Calculated properties

## Ba2In2O5 [P21/c]
r²SCAN results
E_form: -2.13 eV/atom

## V20Si3C8Cl [P422], no spin
r²SCAN results
E_form: -0.51 eV/atom

## wurtzite AlSb
HSE06+D3 results
E_form: -0.17 eV/atom
experiment: AlSb (F-43m): formation enthalpy = -50.4 kJ/mol, or -0.2612 eV/atom (298 K, tabulated standard enthalpy)

## In24As7PO56 [C2]
r²SCAN results
E_form: -1.71 eV/atom

## Si2Se [P2/c]
r²SCAN results
E_form: -0.14 eV/atom

## beta-Ga2Se3 [Cc]
rev-vdW-DF2 results
E_form: -0.56 eV/atom
experiment: Ga2Se3 (cubic, F-43m): formation enthalpy = -408.8 kJ/mol (298 K)

## Lu2MnTiO6 [P21/c]
HSE06 results
E_form: -3.19 eV/atom

## CoGaGe2 [Cmcm]
GGA-PBEsol results
E_form: -0.14 eV/atom

## Zr3N4 [Cmcm]
r²SCAN results
E_form: -1.78 eV/atom

## CaY2O4 [Fd-3m]
HSEsol results
E_form: -3.55 eV/atom

## TlBi24Ga7O48 [Cm]
r2SCANh results
E_form: -1.35 eV/atom

## Ti5Te4 [I4/m], no spin
r2SCAN+rVV10 results
E_form: -0.79 eV/atom

## Pr24Mg7In [P4/mmm]
r²SCAN results
E_form: -0.07 eV/atom

## InAlN2 [Pna21]
HSEsol results
E_form: -0.80 eV/atom

## CaMo5O8 [P21/c]
r²SCAN results
E_form: -2.14 eV/atom

## MgBeSe2 [Pna21]
r²SCAN results
E_form: -1.17 eV/atom

## Tl2(SeO3)3 [P21/c]
r²SCAN results
E_form: -0.81 eV/atom

## Ba5Ti2N6 [P-1]
HSE06 results
E_form: -1.06 eV/atom

## Sr4SnN4 [P-1]
r²SCAN results
E_form: -0.69 eV/atom

## krautite MnHAsO4·H2O
r2SCAN+U+rVV10 results
E_form: -1.45 eV/atom

## beta-BiTaO4
r2SCAN+rVV10 results
E_form: -2.47 eV/atom

## CdVO3Cl [Pnma]
r2SCAN+rVV10 results
E_form: -2.10 eV/atom

## Dy6WO12 [R-3]
r2SCAN+rVV10 results
E_form: -3.71 eV/atom
experiment: Dy6WO12 (phase not stated): formation enthalpy = -6543 kJ/mol (298 K)

## Th3Pt3Sb4 [I-43d]
r²SCAN results
E_form: -1.27 eV/atom

## Sr3GaO [Pm-3m]
r²SCAN results
E_form: -1.37 eV/atom

## Tm2PdAs [P21/m]
r²SCAN results
E_form: -1.23 eV/atom

## BaAg4As2 [R-3m]
r²SCAN results
E_form: -0.40 eV/atom

## Cu5Si [R32]
r²SCAN results
E_form: -0.05 eV/atom

## Pb4TeCl6 [Imm2]
r2SCAN+rVV10 results
E_form: -1.25 eV/atom

## BaAg2HgF6 [Cmmm]
r²SCAN results
E_form: -2.10 eV/atom

## CaMg40Zn7N32 [Imm2]
r2SCANh results
E_form: -0.70 eV/atom

## Nb6Cr7 [R-3m]
r²SCAN results
E_form: 0.16 eV/atom